HfNb$_{2}$O$_{8}$Zr (space group C2/m, No. 12) / MACE-MPA-0 (machine-learned potential) (remark: without LO-TO splitting) / highest phonon wavenumber at q = 0 (without LO–TO splitting) 618 1/cm
Hf$_{2}$O$_{8}$TiZr (space group C222, No. 21), biaxially strained by +1% in the (001) plane / PET-MAD-S 1.6+D3(BJ) (machine-learned potential) (remark: without LO-TO splitting) / highest phonon wavenumber at q = 0 (without LO–TO splitting) 819 1/cm
LiAgN2O4 (space group Cm) / SevenNet-l3i5+D3(BJ) (machine-learned potential) (remark: without LO-TO splitting) / highest phonon wavenumber at q = 0 (without LO–TO splitting) 1343 1/cm
L10 FeNi, uniaxial strain ε = -0.8% along [001] / SevenNet-0 (machine-learned potential) (remark: without LO-TO splitting) / highest phonon wavenumber at q = 0 (without LO–TO splitting) 285 1/cm
Cu$_{3}$PS$_{2}$Se$_{2}$ (space group C2, No. 5), shear strain of +6.75% between the [100] and [010] directions / PET-OMat-S (machine-learned potential) (remark: without LO-TO splitting) / highest phonon wavenumber at q = 0 (without LO–TO splitting) 426 1/cm
FeMnNi$_{9}$Pt (space group P4mm, No. 99) / PET-OMat-S (machine-learned potential) (remark: without LO-TO splitting) / highest phonon wavenumber at q = 0 (without LO–TO splitting) 278 1/cm
Si$_{13}$Sn (space group R3, No. 146) / DFT-PBEsol (remark: without LO-TO splitting) / highest phonon wavenumber at q = 0 (without LO–TO splitting) 501 1/cm
RuIrCuAl (space group P4mm) / DFT-PBEsol (remark: without LO-TO splitting) / highest phonon wavenumber at q = 0 (without LO–TO splitting) 337 1/cm
ordered Hf$_{0.5}$Zr$_{0.5}$Se$_{2}$ (space group C2/m, No. 12), biaxially strained by +0.5% in the (100) plane / PET-OMat-S+D3(BJ) (machine-learned potential) (remark: without LO-TO splitting) / highest phonon wavenumber at q = 0 (without LO–TO splitting) 242 1/cm
ZnO (space group F-43m), -4.5% biaxial strain in the (110) plane, other dimensions held / Tersoff (force field) (remark: without LO-TO splitting) / highest phonon wavenumber at q = 0 (without LO–TO splitting) 795 1/cm [experiment: unstrained ZnO (P63mc): highest zone-centre phonon = 551.7 cm⁻¹ (single crystal, 10 K, inelastic neutron scattering)]
ordered ZnS$_{0.5}$Se$_{0.5}$ (space group P$\bar{4}$m2, No. 115) / DFT-PBE (remark: without LO-TO splitting) / highest phonon wavenumber at q = 0 (without LO–TO splitting) 271 1/cm
CaPI (space group Fmmm) / PET-OMat-S (machine-learned potential) (remark: without LO-TO splitting) / highest phonon wavenumber at q = 0 (without LO–TO splitting) 544 1/cm
ordered Hf$_{0.5}$Zr$_{0.5}$N (space group P4/mmm, No. 123), uniaxial [100] strain of +2%, laterally clamped / DFT-PBEsol (remark: without LO-TO splitting) / highest phonon wavenumber at q = 0 (without LO–TO splitting) 518 1/cm
TaNb2VO10 (space group Amm2) / PET-OMat-S+D3(BJ) (machine-learned potential) (remark: without LO-TO splitting) / highest phonon wavenumber at q = 0 (without LO–TO splitting) 967 1/cm
N$_{2}$TiW (space group R$\bar{3}$m, No. 166), fixed TiNbN$_{2}$ cell / DFT-PBE (remark: without LO-TO splitting) / highest phonon wavenumber at q = 0 (without LO–TO splitting) 525 1/cm
PZT 50/50 (Pb$_{2}$ZrTiO$_{6}$) (space group P4mm, No. 99), uniaxial strain ε = -3% along [001] / DFT-PBE (remark: without LO-TO splitting) / highest phonon wavenumber at q = 0 (without LO–TO splitting) 734 1/cm
zinc-blende lead selenide / MACE-MPA-0 (machine-learned potential) (remark: without LO-TO splitting) / highest phonon wavenumber at q = 0 (without LO–TO splitting) 122 1/cm [experiment: PbSe (Fm-3m): zone-centre TO phonon = 5.4 meV (far-infrared reflection)]
hexagonal-diamond germanium, uniaxial strain ε = -0.75% along [11$\bar{2}$0] / DFT-PBE (remark: without LO-TO splitting) / highest phonon wavenumber at q = 0 (without LO–TO splitting) 285 1/cm [experiment: unstrained Ge (4-layer polytype, P63/mmc): highest zone-centre phonon = 299 cm⁻¹ (powder, Raman)]
cesium peroxide (CsO) (space group Immm, No. 71), uniaxial [001] strain of +3%, laterally clamped / DFT-PBEsol (remark: without LO-TO splitting) / highest phonon wavenumber at q = 0 (without LO–TO splitting) 831 1/cm [experiment: unstrained CsO (Immm): highest zone-centre phonon = 742 cm⁻¹ (by Raman scattering)]
In$_{4}$N$_{5}$Y (space group C2/m, No. 12), fixed YSc$_{4}$N$_{5}$ cell / MACE-MPA-0 (machine-learned potential) (remark: without LO-TO splitting) / highest phonon wavenumber at q = 0 (without LO–TO splitting) 570 1/cm
Co$_{2}$NiPt (space group R3m, No. 160) / MACE-MPA-0 (machine-learned potential) (remark: without LO-TO splitting) / highest phonon wavenumber at q = 0 (without LO–TO splitting) 246 1/cm
alumina (Al$_{2}$O$_{3}$) (space group R3m, No. 160) / DFT (LDA) (remark: without LO-TO splitting) / highest phonon wavenumber at q = 0 (without LO–TO splitting) 850 1/cm [experiment: Al2O3 (corundum, R-3c): highest zone-centre phonon = 751 cm⁻¹ (ceramic, Raman backscattering)]
INa$_{3}$S (space group Pm$\bar{3}$m, No. 221), relaxed from Pm-3m / DFT-PBE (remark: without LO-TO splitting) / highest phonon wavenumber at q = 0 (without LO–TO splitting) 304 1/cm
ZB indium phosphide, biaxially strained by +2% in the (001) plane / PET-OMat-S (machine-learned potential) (remark: without LO-TO splitting) / highest phonon wavenumber at q = 0 (without LO–TO splitting) 278 1/cm [experiment: unstrained InP (zinc blende, F-43m): highest zone-centre phonon = 302 cm⁻¹ (confocal micro-Raman)]